Formula; Space group; Case; Method; Remark; Result; experiment
SnGeSi2O8; C2; +3% biaxial strain in the (001) plane, other dimensions held; r2SCAN; -; calculated lowest direct bandgap 4.159 eV; -
NiPdPtCo; P4mm, #99; -; PBE; -; "free-carrier plasma energy in the c direction 5.363 eV; direction-averaged ρλ 6.543 10⁻¹⁶ Ω m²; basal-plane ρλ 5.610 10⁻¹⁶ Ω m²; ρλ along the c-axis 9.806 10⁻¹⁶ Ω m²"; -
L12 Pt3Fe; -; -; AM05; not the ground state; V/N 14.2 Å³/atom; volume = 14.42 Å³/atom (diffraction)
WSnS4; Imma; -3% biaxial strain in the (001) plane, other dimensions held; MACE-MPA-0 (machine-learned potential); -; "energy relative to the unstrained structure 14.86 meV per atom; mean in-plane stress σ_∥ (positive = tensile) -3.917 GPa"; -
HfZrC2; R-3m; -; PBEsol; -; V/N 12.5 Å³/atom; -
AlGaPt10P2; Pmmm, #47; +3% [100] uniaxial strain; WC; -; calculated band-gap energy 0.00 eV; -
CuVI2F; C2/m, #12; -; HSE06; -; net magnetization 0.00 μB per atom; -
ScGaP2O8; P-4; +1% biaxial strain in the (001) plane; PBE; doubtful: it includes the strain energy of another functional's geometry; energy relative to the unstrained structure -0.692 meV per atom; -
AlGaIn2P4; Cm, #8; -; GW (G0W0 from PBE); -; calculated lowest direct bandgap 2.022 eV; -
B6N5As; P-6m2, #187; -; GFN1-xTB (tight binding); doubtful: it relaxed to a cell whose proportions differ from the given one's by over 8%; "Voigt–Reuss–Hill shear modulus 40.87 GPa; Hill Young's modulus E_H 111.0 GPa; stiffness matrix element C11 604.5 GPa; stiffness matrix element C12 429.9 GPa; stiffness matrix element C13 11.17 GPa; stiffness matrix element C33 22.85 GPa"; -
KTaO3; Pm-3m; -4.5% uniaxial strain along [111], other dimensions held; PBE; doubtful: the result may have an error that comes from the set-up or the analysis; electron effective mass 0.39 m₀; unstrained KTaO3 (perovskite, Pm-3m): electron mass = 0.8 m_e (density-of-states, Seebeck coefficient)
Nb2AsP; Imm2, #44; biaxial ε_∥ = +1.6%, (001) plane; PBEsol; -; "a 3.409 Å; b-axis length 3.456 Å; lattice constant c 11.28 Å; theoretical density 7.292 g/cc; average nearest-neighbor distance 2.558 Å; shortest bond length from As to its first coordination sphere 2.610 Å"; -
NbN; Fm-3m; on the lattice of HfN; PET-MAD-S 1.6 (machine-learned potential); -; "Voigt–Reuss–Hill shear modulus 56.50 GPa; Hill Young's modulus E_H 153.6 GPa; stiffness matrix element C11 382.7 GPa; stiffness matrix element C12 81.16 GPa; stiffness matrix element C44 25.09 GPa; Poisson's ratio (Voigt–Reuss–Hill average) 0.359"; unstrained NbN (Fm-3m): shear modulus = 165 GPa (Voigt average of elastic constants measured by neutron scattering), Young's modulus = 400 GPa (sound velocity), C11 = 608 GPa (295 K, neutron scattering), C12 = 134 GPa (295 K, neutron scattering), C44 = 117 GPa (295 K, neutron scattering), Poisson's ratio = 0.26 (sound velocity)
K2ClF; P4/mmm; -; PET-MAD-S 1.6 (machine-learned potential); -; "Voigt–Reuss–Hill shear modulus 13.54 GPa; Hill Young's modulus E_H 34.11 GPa; stiffness matrix element C11 41.07 GPa; stiffness matrix element C12 21.87 GPa; stiffness matrix element C13 7.99 GPa; stiffness matrix element C33 55.24 GPa"; -
AlLaMgO4; I4mm, #107; -; SevenNet-0 (machine-learned potential); -; lowest Γ-point phonon frequency excluding acoustic modes (imaginary reported as negative) -288.1 1/cm; -
TiO2; P6222; -; Buckingham (force field); -; V/N 21.4 Å³/atom; TiO2 (P42/mnm): volume = 10.38 Å³/atom (diffraction)
Zn7S4Se3; R3m, #160; R3m chemical order, 14% hetero-pairs; PBE; -; energy relative to the R3m ordering with 29% unlike pairs -0.150 meV per atom; -
IrRuNa4O6; C2, #5; under 2 GPa; PBEsol; -; V/N 11.0 Å³/atom; -
HfC; P3m1, #156; -; rev-vdW-DF2; -; calculated band-gap energy 0.00 eV; -
wurtzite LiF; P6_3mc, #186; -; PBEsol; -; "a 3.098 Å; lattice constant c 4.801 Å; theoretical density 2.159 g/cc; average nearest-neighbor distance 1.864 Å"; LiF (NaCl type, Fm-3m): density = 2.64 g/cm³
Al2CS; R3m, #160; -; WC; -; electron effective mass 0.33 m₀; -
wurtzite AlP; -; +3% strain along [1-100], no Poisson relaxation; HSE06@PBE; -; calculated lowest direct bandgap 2.804 eV; unstrained AlP (phase not stated): smallest direct gap = 3.62 eV (77 K)
SnSiO4; P2, #3; -1% [010] uniaxial strain; PBEsol; -; V/N 13.9 Å³/atom; -
InSc2N3; P-3m1, #164; biaxial ε_∥ = -2%, (10-10) plane; r2SCAN; -; "hole conductivity effective mass (directional harmonic mean) 0.421 m₀; energy relative to the unstrained structure 13.79 meV per atom; mean in-plane stress σ_∥ (positive = tensile) -9.721 GPa"; -
MoNb3O8; C222, #21; -0.75% [001] uniaxial strain; PBE; -; density of states N(E) averaged over approximately E_F ± 0.4 eV 0.172 states/eV per atom; -
Ga2AlAu3S3Se3; Cm, #8; -; r2SCAN+D3(BJ); -; V/N 22.3 Å³/atom; -
GaInSe2; P3m1, #156; biaxial ε_∥ = -0.75%, (0001) plane; PBE+D3(BJ); -; electron effective mass 0.10 m₀; -
CTe3Se; Cm, #8; lattice parameters set to CTe3S values; rev-vdW-DF2; -; calculated band-gap energy 0.00 eV; -
Fe5Y; P6/mmm, #191; -; rev-vdW-DF2; -; net magnetization 1.46 μB per atom; -
CuFeI4; Cm; -3% biaxial strain in the (001) plane; rev-vdW-DF2; -; "a 6.869 Å; b-axis length 3.742 Å; lattice constant c 13.50 Å; theoretical density 6.007 g/cc; average nearest-neighbor distance 2.713 Å; shortest bond length from I to its first coordination sphere 2.667 Å"; -
S; P3_121, #152; -; r2SCAN; -; "stiffness matrix element C33 119.7 GPa; stiffness matrix element C44 4.89 GPa; Poisson's ratio (Voigt–Reuss–Hill average) 0.272"; S (amorphous, glassy): Poisson's ratio = 0.379 (273 K)
GaY7N8; P3m1, #156; lattice parameters set to In7GaN8 values; LAK; -; calculated band-gap energy 1.71 eV; -